formula & space group & system & observed & method & remark & result \\
\hline
orthorhombic W$_{3}$GeSi$_{5}$ & Imm2 & +0.75% shear strain between [100] and [001] & - & PBE & - & calculated band gap 0.00 eV \\
rhombohedral AsFeO$_{3}$ & R3m & - & - & PBE & - & electron effective mass 4.44 electron masses \\
1T-nickel ditelluride & P$\bar{3}$m1 & -1.5% biaxial strain in the (10-10) plane & - & PBE+D3(BJ) & - & lowest optical phonon at the zone centre (negative if imaginary) 82.60 cm⁻¹ \\
Mo4SSe7 & P3m1 & - & - & HSE06@PBE & - & calculated band gap 1.03 eV \\
orthorhombic MnCo$_{2}$B & Pnma & - & - & SCAN & - & magnetic moment 1.43 μB per atom \\
rhombohedral As$_{8}$Te$_{9}$ & R$\bar{3}$m & - & - & LAK & - & density of states within about 0.4 eV of the Fermi level 0.162 states/eV per atom \\
rocksalt cadmium(II) sulfide & - & - & CdS (F-43m): volume 24.81 Å³/atom (diffraction) & LDA & - & volume 19.1 Å³ per atom \\
monoclinic FeTi$_{2}$S$_{4}$ & C2/m & - & - & PBEsol & - & shortest distance from S to its first shell of neighbours 2.251 Å; longest distance from S to its first shell of neighbours 2.462 Å \\
SnSi4C5 & I-4 & - & - & HSE06@PBE & - & calculated band gap 2.50 eV \\
Cu2In5 & I4/mmm & - & - & PET-OMat-S (machine-learned potential) & - & elastic constant C11 66.94 GPa; elastic constant C12 50.55 GPa; elastic constant C13 29.03 GPa; elastic constant C33 69.42 GPa; elastic constant C44 -29.08 GPa \\
monoclinic AgIn & C2/m & -3.6% biaxial strain in the (001) plane, other dimensions held & - & PBEsol & without LO-TO splitting & highest zone-center phonon 182 cm⁻¹ \\
orthorhombic Mn$_{2}$FeCo$_{3}$Ni$_{6}$ & Pmm2 & - & - & PBEsol & - & density of states within about 0.4 eV of the Fermi level 1.122 states/eV per atom; spin polarisation near the Fermi level -17.78 %; largest spin moment on one atom 3.105 μB \\
tetragonal silver(I) perrhenate & I4$_{1}$/a & - & volume 14.18 Å³/atom (297 K, diffraction) & PBEsol+U & - & volume 13.2 Å³ per atom \\
monoclinic SnGe$_{3}$SSe$_{3}$ & Pm & at 2 GPa & - & rev-vdW-DF2 & - & volume 22.6 Å³ per atom \\
tetragonal GeSb$_{2}$Se$_{4}$ & I$\bar{4}$m2 & at 1.5 GPa & - & PET-OMAD-S (machine-learned potential) & - & volume 24.6 Å³ per atom \\
cubic MgLa$_{2}$S$_{4}$ & Fd$\bar{3}$m & at 4.5 GPa & - & PBEsol & - & volume 25.6 Å³ per atom \\
hexagonal BaAgAs & P6$_{3}$/mmc & +3% biaxial strain in the (10-10) plane & unstrained BaAgAs (P63/mmc): volume 27.32 Å³/atom (diffraction) & LDA & - & volume 27.1 Å³ per atom \\
orthorhombic hafnium zirconate & Cmmm & +0.5% biaxial strain in the (001) plane & - & HSE06 & - & calculated band gap 5.18 eV \\
trigonal CdZn$_{3}$S$_{2}$Se$_{2}$ & P3m1 & -1.2% uniaxial strain along [1-100] & - & PBE & - & mean transverse strain 0.360 % \\
orthorhombic CoPtCu$_{2}$ & Cmmm & - & - & r2SCAN & doubtful: it includes the strain energy of another functional's geometry & formation energy 0.02 eV per atom \\
rhombohedral Tl$_{2}$Al$_{2}$SO$_{3}$ & R$\bar{3}$m & - & - & LDA & - & electron effective mass 0.39 electron masses \\
vacancy-ordered double perovskite rubidium hexabromostannate(IV) & Fm$\bar{3}$m & - & - & PBE & - & formation energy -1.31 eV per atom \\
NiSBr & - & sheet, on the lattice of CrSBr & - & HSE06 & - & calculated band gap 0.00 eV \\
W2In2PGe & Amm2 & - & - & PBE+D3(BJ) & - & calculated band gap 0.00 eV \\